Computed values

As measured, TaC (Fm-3m) has a bulk modulus of 283 GPa (rock salt, single crystal, from measured single-crystal elastic constants). According to LAK, rock salt TaC has an incompressibility of 331 GPa. According to GGA-PBEsol, Cs2LiLaF6 (Fm-3m) has an incompressibility of 35 GPa. Measurements on Si (Ia-3) find a bulk modulus of 117 GPa (Si-III (bc8), pressure derivative fixed at 5, compression). According to modified Tersoff (force field), Si (Ia-3, cubic) has an incompressibility of 97 GPa. According to PET-OMAD-S (machine-learned potential), ordered Ge0.125Si0.875C (P3m1, trigonal) has an incompressibility of 208 GPa. According to PBE+D3(BJ), ZrSe2 (P-3m1, trigonal) has an incompressibility of 35 GPa. Experimentally, ScN (Fm-3m) has a bulk modulus of 221 GPa (powder, synchrotron XRD in a diamond anvil cell to 53.9 GPa). At the GGA-PBE level, h-ScN (P63/mmc) (started as wurtzite) shows an incompressibility of 161 GPa. At the GGA-PBEsol level, Si3P4 (P31c, trigonal) shows an incompressibility of 65 GPa. According to GGA-PBE, Sn2Cu (Fm-3m) has an incompressibility of 66 GPa. According to PET-OMAD-S (machine-learned potential), Ca5Bi3 (P63/mcm, hexagonal) has an incompressibility of 34 GPa. At the GGA-PBEsol level, CdAg (Pm-3m) (on the lattice of MgAg) shows an incompressibility of 111 GPa. According to SevenNet-0 (machine-learned potential), Bi4SbO4I (C2/m, monoclinic) has an incompressibility of 33 GPa. As measured, Pt (Fm-3m) has a bulk modulus of 277 GPa (equation of state from compression to 100 GPa). At the GGA-PBEsol level, Pt (Fm-3m) shows an incompressibility of 290 GPa. At the PET-OMat-S (machine-learned potential) level, PbSi5C4Ge2 (Pmm2, orthorhombic) shows an incompressibility of 123 GPa. At the GGA-PBEsol level, Y2ScBN4 (Cm, monoclinic) shows an incompressibility of 83 GPa. According to PET-OMat-S (machine-learned potential), Hf2WC3 (I4/mmm) has an incompressibility of 259 GPa. Experimentally, V (Im-3m) has a bulk modulus of 156 GPa (bcc). At the GGA-PBE level, body-centered cubic V shows an incompressibility of 183 GPa.